PBEsol run on TaP (#187) finished: density of electronic states g(E) within roughly 0.2 eV on either side of the Fermi level = 0.152 states/eV per atom, mean magnitude of the group velocity on the Fermi surface = 4.017 10⁵ m/s
PBEsol run on In7P5As2 (#160), uniaxial strain ε = -2.4% along [0001] (remark: doubtful: the gap is so narrow that the bands may be inverted) finished: average electron effective mass = 0.02 m_0
PET-OMat-S (machine-learned potential) run on GaAl2AsSb2 (P3m1) finished: average volume per atom = 27.8 Å3/atom
PBEsol run on La2MnSnO6 (#12), uniaxial strain ε = +2% along [100] finished: average volume per atom = 13.4 Å3/atom
r²SCAN run on TaAs (#109) (remark: without LO-TO splitting) finished: top zone-centre optical mode = 258 cm⁻¹ [lab value: highest zone-centre phonon = 261 cm⁻¹ (at room temperature, by polarised Raman scattering, on a single crystal)]
PBEsol run on Cd2Bi (P6/mmm) (remark: doubtful) finished: density of electronic states g(E) within roughly 0.2 eV on either side of the Fermi level = 0.435 states/eV per atom
optB88-vdW run on ordered GeS0.25Se0.25Te0.5 (#6), -2.4% (001) biaxial strain finished: average volume per atom = 26.5 Å3/atom
PBE+rVV10L run on Hf2CrN3 (#164), +4.5% biaxial strain parallel to (0001), zero out-of-plane strain finished: net magnetic moment μ = 0.29 μB/atom
PBEsol run on PdTa2S3Se3, 2D form, uniaxial strain εyy = +1.2%, y in-plane and ⊥ shortest lattice vector (remark: doubtful) finished: workfunction = 5.47 eV
r²SCAN run on GeZnO2 (P3m1) finished: E_f = -1.09 eV/atom
PET-OMat-S (machine-learned potential) run on Nb4Se3 (#166) finished: E_f = -0.22 eV/atom
SevenNet-0 (machine-learned potential) run on Ce2ZrSe6 (#164) (remark: doubtful: it relaxed to a cell whose proportions differ from the given one's by over 8%) finished: polycrystalline shear modulus in the Voigt-Reuss-Hill approximation = 15.39 GPa, Young's modulus E in the Hill approximation = 42.37 GPa, C11 = 85.39 GPa, C12 = 51.28 GPa, C13 = 49.63 GPa, C33 = 57.91 GPa
PBEsol run on AgLaNb2O7 (I-4m2), at 2.5 GPa finished: volume change = -2.273 %
PBEsol run on CoNiGeSi (#11), -2% (010) biaxial strain finished: average volume per atom = 12.2 Å3/atom
PBE run on InBN2 (#115) finished: bulk elastic modulus = 204 GPa
PBE run on NbAlN2 (#164), +2.4% biaxial strain parallel to (0001), zero out-of-plane strain (remark: without LO-TO splitting) finished: top zone-centre optical mode = 644 cm⁻¹
optB88-vdW run on B27-TiB, +1.6% (001) biaxial strain finished: density of electronic states g(E) within roughly 0.2 eV on either side of the Fermi level = 0.511 states/eV per atom
HSE06+D3(BJ) run on cubic perovskite CsHgF3 finished: computed direct band gap = 4.498 eV
PBEsol run on Hf2ZrTaO8 (Amm2), -4.5% uniaxial strain along [010], other dimensions held (remark: doubtful: the average over energy may be far from the value at the Fermi level itself, and can even change the other way) finished: density of electronic states g(E) within roughly 0.4 eV on either side of the Fermi level = 0.332 states/eV per atom
LDA run on Mo (#229), pressure: 20 GPa finished: density of electronic states g(E) within roughly 0.2 eV on either side of the Fermi level = 0.597 states/eV per atom, mean magnitude of the group velocity on the Fermi surface = 8.658 10⁵ m/s, directionally averaged bare plasma frequency = 9.768 eV, orientationally averaged ρλ figure of merit = 5.193 10⁻¹⁶ Ω m² [lab value: Mo (Im-3m): product of resistivity and mean free path = 7.7 10⁻¹⁶ Ω m² (film, 295 K, by Fuchs' model, Fuchs-Sondheimer fit of resistivity against thickness); Mo (Im-3m) at ambient pressure: plasma energy = 7.2 eV (295 K, Drude fit)]
rev-vdW-DF2 run on ordered MoS0.25Te1.75 (#156), -2.4% (0001) biaxial strain finished: cell parameter a = 3.404 Å, c-axis lattice parameter = 28.04 Å, density = 7.728 g/cm3, average nearest-neighbor distance ⟨dNN⟩ = 2.668 Å, shortest Te–neighbor distance in the first coordination shell = 2.709 Å, distance from tellurium to the furthest atom in its first coordination sphere = 2.727 Å
PET-OMAD-S (machine-learned potential) run on Ca6AuMg (#12) finished: bulk elastic modulus = 22 GPa
PET-MAD-S 1.6 (machine-learned potential) run on BiSb3Se4Te2, 2D form, -0.8% in-plane biaxial strain finished: strain energy Es = 0.872 meV atom⁻¹, mean in-plane stress (σxx + σyy)/2 (negative in compression) = -0.595 N/m
GFN1-xTB (tight binding) run on ordered Sn0.1Si0.4Ge0.5 (#160), -1% (10-10) biaxial strain finished: density of electronic states g(E) within roughly 0.2 eV on either side of the Fermi level = 0.051 states/eV per atom, strain energy Es = 1.979 meV atom⁻¹, ⟨σ∥⟩ (tension positive) = -1.306 GPa
GW (G0W0 from PBE) run on cubic perovskite PbSnO3, pressure: 9 GPa finished: computed direct band gap = 4.198 eV [lab value: PbSnO3 (Fd-3m) at ambient pressure: band gap = 2.8 eV (powder, UV-vis diffuse reflectance)]
WC run on rock-salt LaS (#225) finished: C44 = 23.62 GPa, Voigt-Reuss-Hill Poisson ratio ν_VRH = 0.292, longitudinal wave velocity of the polycrystalline aggregate = 5.068 km/s, aggregate shear-wave velocity VS = 2.746 km/s, θD from the mean sound velocity = 313.5 K [lab value: Debye temperature = 276 K (NaCl type, calorimetric, from specific heat at helium temperatures)]
r²SCAN run on rutile VO2 (#136), pressure: 2.5 GPa finished: cell parameter a = 4.554 Å, c-axis lattice parameter = 2.765 Å, density = 4.802 g/cm3, average nearest-neighbor distance ⟨dNN⟩ = 1.899 Å, shortest V–neighbor distance in the first coordination shell = 1.899 Å, distance from vanadium to the furthest atom in its first coordination sphere = 1.919 Å [lab value: VO2 (C4 (rutile type), P42/mnm) at ambient pressure: density = 4.65 g/cm³; VO2 (rutile, P42/mnm) at ambient pressure: a = 4.551, c = 2.851 Å (346 K)]
PBEsol run on L12 FePd3 finished: average volume per atom = 14.0 Å3/atom
PBE run on PtNiAl3 (P3m1), +0.8% uniaxial strain along [1-100] finished: cell parameter a = 4.167 Å, c-axis lattice parameter = 5.080 Å, density = 7.315 g/cm3, average nearest-neighbor distance ⟨dNN⟩ = 2.488 Å, shortest Al–neighbor distance in the first coordination shell = 2.460 Å, distance from aluminum to the furthest atom in its first coordination sphere = 3.104 Å
PBE+D3(BJ) run on ordered InTe0.25Se0.5S0.25 (#156) finished: computed band-gap energy = 0.27 eV
PBEsol run on PtNi2GeSi2 (#25), pressure: 16 GPa finished: cell parameter a = 3.110 Å, unit-cell parameter b = 3.223 Å, c-axis lattice parameter = 14.32 Å, density = 10.21 g/cm3, average nearest-neighbor distance ⟨dNN⟩ = 2.283 Å, shortest Si–neighbor distance in the first coordination shell = 2.211 Å
PBE run on rock-salt ZnO (Fm-3m), +1% biaxial strain in the (111) plane (remark: without LO-TO splitting) finished: top zone-centre optical mode = 199 cm⁻¹ [lab value: ZnO (P63mc): highest zone-centre phonon = 552 cm⁻¹ (the silent B1 mode, at 10 K, by inelastic neutron scattering, on a single crystal)]